DFT results

Task: estimate the DFT (r2SCAN) result for monoclinic Mn2Hg15O3 (No. 12).
Answer: net magnetic moment 0.00 μB/atom

Task: estimate the optB86b-vdW result for SbSeI (Pnma).
Answer: net magnetic moment 0.00 μB/atom

Q: What does r²SCAN+rVV10 give for monoclinic LaPBr (No. 12)?
A: The exfoliation energy is 14.0 meV/Å².

Task: estimate the r²SCAN+U result for monoclinic cobalt trifluoride (CoF3) (No. 15).
Answer: volume 12.0 Å³/atom
Experiment gives CoF3 (R-3c) a volume of 12.09 Å³/atom (diffraction).

Q: What does DD-r²SCANH with spin-orbit coupling give for hexagonal AcHCl2 (No. 194)?
A: The calculated band gap is 7.43 eV.

Q: What does r²SCAN+U give for monoclinic Sr4Mn2O7 (No. 12)?
A: The volume is 14.1 Å³/atom.

Task: estimate the DFT (PBE) result for Ti3B8 (C2/m).
Answer: density 4.21 g/cm³, energy above competing phases 57 meV/atom, cohesive energy 6.80 eV/atom and states at Fermi level 0.11 per eV per atom

Task: estimate the r²SCAN+U result for monoclinic Cd3Mn2O5 (No. 12).
Answer: size of the spin polarisation at Fermi level 0.0 % and lead of parallel spins over the best other order -13 meV per magnetic atom